Computed values

bismuth triselenide (P2₁/m) | r2SCAN shifted to the HSE06 gap + spin-orbit coupling | static refractive index n(0) 4.11 | ε_inf 16.9 | index of refraction at 589 nm 4.39 | static electronic birefringence 0.433 | birefringence value (Δn) at λ = 589 nm 0.570 | direct-transition absorption onset at α = 1 × 10⁴ cm⁻¹ 0.84 eV; vs lab value: Bi2Se3 (R-3m): electronic permittivity 25.6 (in the basal plane, infrared reflectivity)
Ta2RhIrSn2 (Pm) | r2SCAN shifted to the HSE06 gap | static refractive index n(0) 4.02 | ε_inf 16.2 | index of refraction at 589 nm 5.09 | static electronic birefringence 0.002 | birefringence value (Δn) at λ = 589 nm 0.012 | direct-transition absorption onset at α = 1 × 10⁴ cm⁻¹ 2.18 eV
Ga2AlCrSe6 (C2/c) | r2SCAN shifted to the HSE06 gap | static refractive index n(0) 2.92 | ε_inf 8.54 | index of refraction at 589 nm 3.40 | static electronic birefringence 0.042 | birefringence value (Δn) at λ = 589 nm 0.046 | direct-transition absorption onset at α = 1 × 10⁴ cm⁻¹ 1.71 eV
CsLiAg₂Cl₄ (I4̄2m) | r2SCAN+rVV10 shifted to the HSE06 gap | static refractive index n(0) 1.79 | ε_inf 3.19 | index of refraction at 589 nm 1.82 | static electronic birefringence 0.100 | birefringence value (Δn) at λ = 589 nm 0.114 | Abbe number (νd) 31
CdZnIn4O8 (R3m) | r2SCAN shifted to the HSE06 gap | static refractive index n(0) 2.01 | ε_inf 4.04 | index of refraction at 589 nm 2.11 | static electronic birefringence 0.026 | birefringence value (Δn) at λ = 589 nm 0.030 | direct-transition absorption onset at α = 1 × 10⁴ cm⁻¹ 2.46 eV
NaLiMgCl₄ (Imma) | r2SCAN shifted to the HSE06 gap | static refractive index n(0) 1.63 | ε_inf 2.65 | index of refraction at 589 nm 1.65 | static electronic birefringence 0.008 | birefringence value (Δn) at λ = 589 nm 0.008 | Abbe number (νd) 51
Ra2CeUO6 (Fm-3m) | r2SCAN+U shifted to the HSE06 gap | static refractive index n(0) 1.97 | ε_inf 3.90 | index of refraction at 589 nm 2.01 | direct-transition absorption onset at α = 1 × 10⁴ cm⁻¹ 3.24 eV | computed blueshift of the absorption onset from the bandgap 0.58 eV | direct-transition absorption onset at α = 10 × 10⁴ cm⁻¹ 6.31 eV
C₄H₈N₂O₂ (Pbca) | r2SCAN+rVV10 shifted to the HSE06 gap | static refractive index n(0) 1.63 | ε_inf 2.64 | index of refraction at 589 nm 1.64 | static electronic birefringence 0.252 | birefringence value (Δn) at λ = 589 nm 0.273 | Abbe number (νd) 47
HgVBr2 (P2/c) | r2SCAN+U+rVV10 shifted to the HSE06 gap | static refractive index n(0) 2.25 | ε_inf 5.07 | index of refraction at 589 nm 2.42 | static electronic birefringence 0.182 | birefringence value (Δn) at λ = 589 nm 0.297 | Abbe number (νd) 8.1
Cs₂MnNp₂S₆ (C2/m) | r2SCAN+rVV10 shifted to the HSE06 gap | static refractive index n(0) 2.24 | ε_inf 5.02 | index of refraction at 589 nm 2.50 | static electronic birefringence 0.241 | birefringence value (Δn) at λ = 589 nm 0.550 | direct-transition absorption onset at α = 1 × 10⁴ cm⁻¹ 2.21 eV
Ca₂ZrS₄ (Pbam) | r2SCAN shifted to the HSE06 gap | static refractive index n(0) 2.46 | ε_inf 6.04 | index of refraction at 589 nm 2.67 | static electronic birefringence 0.095 | birefringence value (Δn) at λ = 589 nm 0.168 | direct-transition absorption onset at α = 1 × 10⁴ cm⁻¹ 2.57 eV
barium bisulfide (Pnma) | r2SCAN shifted to the HSE06 gap | static refractive index n(0) 1.83 | ε_inf 3.36 | index of refraction at 589 nm 1.88 | static electronic birefringence 0.049 | birefringence value (Δn) at λ = 589 nm 0.052 | Abbe number (νd) 26
HoYAg₂Te₄ (Cmm2) | r2SCAN+rVV10 shifted to the HSE06 gap | static refractive index n(0) 3.07 | ε_inf 9.40 | index of refraction at 589 nm 3.73 | static electronic birefringence 0.092 | birefringence value (Δn) at λ = 589 nm 0.071 | direct-transition absorption onset at α = 1 × 10⁴ cm⁻¹ 1.95 eV
Li₂SrSiSe₄ (I4̄2m) | r2SCAN shifted to the HSE06 gap | static refractive index n(0) 2.25 | ε_inf 5.06 | index of refraction at 589 nm 2.35 | static electronic birefringence 0.026 | birefringence value (Δn) at λ = 589 nm 0.032 | Abbe number (νd) 17
NdSbO4 (P21/c) | r2SCAN shifted to the HSE06 gap | static refractive index n(0) 1.96 | ε_inf 3.86 | index of refraction at 589 nm 2.00 | static electronic birefringence 0.046 | birefringence value (Δn) at λ = 589 nm 0.047 | Abbe number (νd) 37
BaBiS₂F (P4/nmm) | r2SCAN+rVV10 shifted to the HSE06 gap | static refractive index n(0) 3.11 | ε_inf 9.68 | index of refraction at 589 nm 3.91 | static electronic birefringence 0.818 | birefringence value (Δn) at λ = 589 nm 1.458 | direct-transition absorption onset at α = 1 × 10⁴ cm⁻¹ 1.33 eV